Calculations on orthorhombic silicon(IV) selenide with CHGNet 0.3.0+D3(BJ) (machine-learned potential) yield a cell volume per atom of 26.0 Å³/atom. When it is measured, the volume is 28.25 Å³/atom (diffraction).
With PET-OMat-S (machine-learned potential), we obtain for Ti3TaSi3Ge [Pm] a cell volume per atom of 15.4 Å³/atom.
Calculations on MoPdTe4 [P-3m1] with rev-vdW-DF2 yield a cell volume per atom of 25.3 Å³/atom.
With PBEsol, we obtain for LaO6Sn2Ta [C2/m] a cell volume per atom of 15.3 Å³/atom.
With r2SCAN, we obtain for AlLa2LuO6 [P-6m2] a cell volume per atom of 14.9 Å³/atom.
Calculations on GeN2OSi [P1] (P1 site ordering, fraction of unlike pairs = 52%) with PBE yield a cell volume per atom of 13.2 Å³/atom.
Calculations on SiO2 [P6222] with LDA yield a cell volume per atom of 13.4 Å³/atom. In experiments on it, the volume is 13.23 Å³/atom (diffraction).
Calculations on GeSi2O6 [C222] (-1.5% uniaxial strain along [001]) with rigid-ion Morse (force field) yield a cell volume per atom of 14.8 Å³/atom.
Calculations on Ag2AlGaSe4 [I-4] with PBE yield a cell volume per atom of 25.5 Å³/atom.
Calculations on β-copper monobromide with PBE yield a cell volume per atom of 23.5 Å³/atom. In experiments on CuBr (P63mc), the volume is 23.77 Å³/atom (diffraction).
Calculations on As2GaK2Na [Ibam] with PBEsol yield a cell volume per atom of 27.0 Å³/atom. In the lab, it shows a volume of 27.31 Å³/atom (diffraction).
Calculations on ε-tantalum(III) nitride [P-62m] with PBEsol yield a cell volume per atom of 11.2 Å³/atom. When it is measured, the volume is 11.34 Å³/atom (diffraction).